Computed values

[GGA-PBEsol] orthorhombic intermetallic Ca3Mg4Ag2La3 [Imm2, #44]: computed Eg = 0.00 eV
[r²SCAN] tetragonal LuSc3S4F4 [I4mm, #107] (remark: doubtful): ε(0) = 21.4
[rVV10] tetragonal intermetallic BaAg2PtAu [I4mm, #107], same cell size and shape as BaMg2PtAu: DOS within ~0.2 eV of EF = 0.360 states/eV per atom
[GGA-PBEsol] trigonal zirconium vanadium niobium nitride ZrVNb2N4 [P3m1, #156]: electrical resistivity at 300 K = 28.9 uOhm cm
[r²SCAN] rhombohedral intermetallic Mo3Co3Al2 [R32, #155]: lattice constant a = 6.957 Å, lattice parameter c = 7.577 Å, calculated density = 8.134 g/cm^3, ⟨dNN⟩ = 2.428 Å, d_min(Al–first shell) = 2.561 Å, longest Al–neighbour distance in the first coordination sphere = 3.026 Å
[mBJ] tetragonal barium hafnium zirconium oxide Ba2HfZrO6 [P4/mmm, #123], (001) biaxial strain, ε = -1.6%: computed Eg = 4.48 eV
[r²SCAN] cubic mercury difluoride (HgF2) [Fm-3m, #225]: bulk modulus = 107 GPa; vs experiment: bulk modulus 94.4 GPa (powder, high-pressure X-ray diffraction)
[HSE] orthorhombic MgYNO [Pmc21, #26]: mean atomic volume = 14.3 A^3/atom
[optB86b-vdW] trigonal titanium platinum selenide TiPt2Se6 [P-3m1, #164]: DOS within ~0.2 eV of EF = 0.257 states/eV per atom
[SevenNet-l3i5 (machine-learned potential)] orthorhombic intermetallic Ag2InSn [Amm2, #38]: mean atomic volume = 22.4 A^3/atom
[PET-MAD-S 1.6 (machine-learned potential)] rhombohedral zirconium nitride Zr3N2 [R-3m, #166], -2.4% uniaxial strain parallel to [1-100] (remark: without LO-TO splitting): highest-frequency Γ mode without LO–TO splitting = 482 cm-1
[GGA-PBEsol] monoclinic potassium cadmium thorium telluride K2CdThTe4 [P2/m, #10] (remark: doubtful): direction-averaged optical dielectric constant = 7.513, mean long-wavelength refractive index = 2.741
[DFT-LDA] Nb3ZrS5Te3 [P3m1]: DOS within ~0.4 eV of EF = 0.603 states/eV per atom
[r2SCAN+D3(BJ)] Sc3MgGa2 [P4/mmm]: mean atomic volume = 19.5 A^3/atom
[GGA-PBEsol] Sb2Te3 [P21/m]: bulk modulus = 24 GPa; vs experiment: Sb2Te3 (R-3m): bulk modulus 44.8 GPa (single crystal)
[DFT-LDA] orthorhombic zinc metagermanate (ZnGeO3) [Amm2, #38]: energy relative to the R-3 phase = 145.3 meV/atom
[optB88-vdW+U] hexagonal chromium tin oxide CrSnO2 [P63/mmc, #194], (11-20) biaxial strain, ε = +1.5%: computed Eg = 0.00 eV
[HISS] tetragonal CuAgZnGeS4 [I-4, #82]: computed smallest valence-to-conduction band gap at the same k-point = 2.253 eV
[HSE] Al2S3 [Pbcn], on the lattice of Ga2S3: ⟨dNN⟩ = 2.388 Å, average distance from the Al site to its 6 nearest neighbors = 2.467 Å
[PET-OMAD-S+D3(BJ) (machine-learned potential)] tetragonal Ag2GaBTe4 [I-4, #82]: mean atomic volume = 25.8 A^3/atom
[HSE] CdSe [P42/mnm], on the lattice of CdS: computed Eg = 2.00 eV; vs experiment: unstrained CdSe (hexagonal, P63mc): band gap 1.74 eV
[DD-RSH-CAM] HfSn3S7Se [P3m1]: computed Eg = 1.79 eV
[PBEsol on HSE06 bands with spin–orbit coupling] aluminium nitride (AlN): electron mobility averaged over all directions at 300 K = 844.0 cm2/V·s, basal-plane electron mobility at 300 K = 973.0 cm2/V·s, c-axis electron mobility μn (300 K) = 585.8 cm2/V·s, electron mobility μe in the loading direction at T = 300 K = 585.8 cm2/V·s, μn (⊥ stress, avg., 300 K) = 973.0 cm2/V·s, hole mobility μh at 300 K (averaged over directions) = 72.93 cm2/V·s; vs experiment: electron mobility 426 cm²/(V s), hole mobility 14 cm²/(V s) (wurtzite, 300 K, intrinsic)
[GGA-PBEsol] tetragonal intermetallic MnCo3Ga4 [P4/mmm, #123], +1% uniaxial strain parallel to [001]: total magnetic moment per atom = 0.30 μ_B/atom
[r2SCAN+rVV10] monoclinic ordered GeS1.5Se0.5 [Pm, #6], (100) biaxial strain, ε = +2%: lattice constant a = 5.888 Å, b-axis length = 3.532 Å, lattice parameter c = 6.102 Å, calculated density = 4.193 g/cm^3, ⟨dNN⟩ = 2.446 Å, d_min(Ge–first shell) = 2.414 Å
[GGA-PBEsol] rhombohedral magnesium iron fluoride MgFeF6 [R-3, #148], (0001) biaxial strain, ε = +2.4% (remark: doubtful: two programs disagree under PBEsol): DOS within ~0.2 eV of EF = 0.533 states/eV per atom, electron spin polarization in an energy window around EF = 99.49 %, max. atomic spin moment ms = 3.164 μB
[r²SCAN] PdIr2Si2 [P-3m1]: formation enthalpy = -0.57 eV/atom
[MACE-MPA-0 (machine-learned potential)] rhombohedral HfTiBS [R3m, #160]: elastic stiffness constant C44 = 88.72 GPa, Voigt-Reuss-Hill Poisson ratio ν_VRH = 0.247, isotropic aggregate VP = 5.884 km s⁻¹, shear sound speed (polycrystalline) = 3.409 km s⁻¹, Debye temperature (elastic) = 460.0 K
[LAK] ZrTiNSe [P-6m2]: mean atomic volume = 15.1 A^3/atom
[r²SCAN] orthorhombic sodium copper arsenide Na2CuAs [Cmcm, #63], +2% uniaxial strain parallel to [001] (remark: without LO-TO splitting): highest-frequency Γ mode without LO–TO splitting = 294 cm-1
[GGA-PBEsol] orthorhombic lead pyroantimonate (Pb2Sb2O7) [Imma, #74] (remark: without LO-TO splitting): highest-frequency Γ mode without LO–TO splitting = 729 cm-1
[PET-OMat-S (machine-learned potential)] orthorhombic intermetallic CoPt2NiAl4 [Cmmm, #65]: formation enthalpy = -0.78 eV/atom